First-principles data

monoclinic Ge2Sb2S5 in Cm was studied in r²SCAN, where its volume equals 24 Å³ per atom.
Within rVV10, hexagonal ordered Ta0.5Nb0.5S2 in P-6m2 (+1.6% biaxial strain in the (0001) plane) is found to have a volume of 20 Å³ per atom.
Within CHGNet 0.3.0 (machine-learned potential), cubic Ba2LuNbO6 in Fm-3m is found to have a volume of 15 Å³ per atom.
rhombohedral In3Al2As3Bi2 in R3m was studied in PET-OMat-S (machine-learned potential), where its volume equals 31 Å³ per atom.
wurtzite InAs in P63mc (-2% biaxial strain in the (0001) plane) was studied in GGA-PBEsol, where its volume equals 27 Å³ per atom. In experiments on unstrained InAs (F-43m), the volume is 27.79 Å³/atom (diffraction).
Within PBE+U, rhombohedral Pb2Mn3O8 in R-3m is found to have a volume of 14 Å³ per atom.
tetragonal InSi2TaO8 in I-4m2 was studied in MACE-MPA-0 (machine-learned potential), where its volume equals 11 Å³ per atom.
Within SevenNet-l3i5 (machine-learned potential), rhombohedral MgInAlO4 in R3m (-1.2% uniaxial strain along [0001]) is found to have a volume of 11 Å³ per atom.
cubic LaAgO3 in Pm-3m was studied in SevenNet-l3i5 (machine-learned potential), where its volume equals 14 Å³ per atom.
Within GGA-PBEsol, orthorhombic TaW in Cmmm is found to have a volume of 17 Å³ per atom.
tetragonal NbRu (at 5 GPa) was studied in GGA-PBEsol, where its volume equals 15 Å³ per atom. In the lab, NbRu (P4/mmm) at ambient pressure shows a volume of 15.88 Å³/atom (diffraction).
Sn2Re2SeTe7 in P3m1 was studied in r2SCAN+rVV10, where its volume equals 28 Å³ per atom.
Within r²SCAN, orthorhombic K2TiMoO6 in Amm2 is found to have a volume of 13 Å³ per atom.
tetragonal Mn2PtPd5 in P4/mmm (+1.6% biaxial strain in the (110) plane) was studied in PET-OMat-S (machine-learned potential), where its volume equals 15 Å³ per atom.
Within MACE-MPA-0 (machine-learned potential), monoclinic CdMnTe2 in Cm (+2.4% uniaxial strain along [010]) is found to have a volume of 35 Å³ per atom.
Within LDA, monoclinic CoNiO2 in P2/m (-1.2% biaxial strain in the (001) plane) is found to have a volume of 8 Å³ per atom.
Within GGA-PBE, orthorhombic Nd3Co3Ga in Cmcm is found to have a volume of 20 Å³ per atom.
Within optB88-vdW, rhombohedral ordered Sc2Se0.5Te2.5 in R-3m is found to have a volume of 29 Å³ per atom.
orthorhombic WHfSi2O8 in Imm2 (+2% biaxial strain in the (001) plane) was studied in GGA-PBEsol, where its volume equals 10 Å³ per atom.
Within MACE-MPA-0 (machine-learned potential), orthorhombic TaWN2 in Pmm2 (+0.5% biaxial strain in the (010) plane) is found to have a volume of 10 Å³ per atom.
Within GGA-PBE, KLiH2O2 in Pm (-2% biaxial strain in the (100) plane) is found to have a volume of 13 Å³ per atom.
Within PET-MAD-S 1.6 (machine-learned potential), orthorhombic Ca2AgPb in Amm2 is found to have a volume of 29 Å³ per atom.
Within GGA-PBEsol, cubic ScF3 in Pm-3m is found to have a volume of 16 Å³ per atom. Measurements on it find a volume of 16.15 Å³/atom (300 K, diffraction).
Within r²SCAN, rhombohedral H2SnMoO6 in R-3 is found to have a volume of 9 Å³ per atom.